Simulation summary

According to rVV10, C5H4F2OS2 in C2/c (+1% biaxial strain in the (100) plane) has a calculated smallest valence-to-conduction band gap at the same k-point of 3.092 eV.

According to PBE0-1/3, In8AsP3Sb4 in C2 has a calculated smallest valence-to-conduction band gap at the same k-point of 1.699 eV.

According to HSEsol, I2 O1 Se1 in No. 11 (fixed SOI<sub>2</sub> cell) has a calculated smallest valence-to-conduction band gap at the same k-point of 1.784 eV.

At the hybrid DFT (HSE06) level, GaBN2 in R3m shows a calculated smallest valence-to-conduction band gap at the same k-point of 4.385 eV.

Experimentally, unstrained Te1 Zn1 (F-43m) has a band gap of 2.39 eV (2 K). Experimentally, unstrained Te1 Zn1 (zincblende, F-43m) has a hole mass of 0.65 m_e. At the hybrid DFT (HSE06) level, Te1 Zn1 in No. 181 (under biaxial strain of -3% in the (10-10) plane) shows a calculated smallest valence-to-conduction band gap at the same k-point of 1.218 eV, an orientationally averaged effective hole mass (harmonic average) of 0.206 m₀, a total energy per atom referenced to zero strain of 16.70 meV atom⁻¹ and an average in-plane stress (tensile positive) of -3.380 GPa.

At the DFT (r2SCAN) level, ordered GeS<sub>0.75</sub>Te<sub>0.25</sub> in No. 38 shows a calculated smallest valence-to-conduction band gap at the same k-point of 0.319 eV.

As measured, BaMoO4 (I41/a) has an optical gap of 4.43 eV (at an unstated temperature, by optical absorption, on a single crystal). According to hybrid DFT (HSE06), tetragonal BaMoO<sub>4</sub> (ε<sub>biax</sub> = +3% in the (001) plane, all other strains zero) has a calculated smallest valence-to-conduction band gap at the same k-point of 5.683 eV, a total energy per atom referenced to zero strain of 11.10 meV atom⁻¹ and an average in-plane stress (tensile positive) of 3.523 GPa.

At the MS2 level, Cs3RbK2Sb2 in P3m1 shows a calculated smallest valence-to-conduction band gap at the same k-point of 0.669 eV.

According to hybrid DFT (HSE06), C5H10N2Te2 in C2/c (at 6 GPa) has a calculated smallest valence-to-conduction band gap at the same k-point of 2.031 eV.

According to PBE0, Pb4 S7 Sn3 in No. 44 has a calculated smallest valence-to-conduction band gap at the same k-point of 0.795 eV.

At the DFT (LDA) level, a 2D form of Cl1 Te1 Y1 (fixed BiTeCl cell) shows a calculated smallest valence-to-conduction band gap at the same k-point of 2.223 eV.

According to hybrid DFT (HSE06), Mg3Nb6O11 in P-3m1 (-0.75% biaxial strain in the (0001) plane) has a calculated smallest valence-to-conduction band gap at the same k-point of 1.705 eV, a total energy per atom referenced to zero strain of 1.809 meV atom⁻¹ and an average in-plane stress (tensile positive) of -3.038 GPa.

At the hybrid DFT (HSE06) level, Mg4Zn4Se7Te in P3m1 shows a calculated smallest valence-to-conduction band gap at the same k-point of 1.615 eV.

At the DFT (LDA) level, Ag1 Ba1 Sc1 Se3 in No. 11 shows a calculated smallest valence-to-conduction band gap at the same k-point of 0.700 eV.

At the hybrid DFT (HSE06) level, Mg1 Pb1 Sn2 Te4 in No. 10 (fixed MgSn<sub>2</sub>CdTe<sub>4</sub> cell) (remark: doubtful: the gap is so narrow that the bands may be crossed or inverted) shows a calculated smallest valence-to-conduction band gap at the same k-point of 0.496 eV.

According to hybrid DFT (HSE06), As4 Ga6 In1 P3 in No. 160 (under biaxial strain of +3% in the (0001) plane) has a calculated smallest valence-to-conduction band gap at the same k-point of 1.105 eV.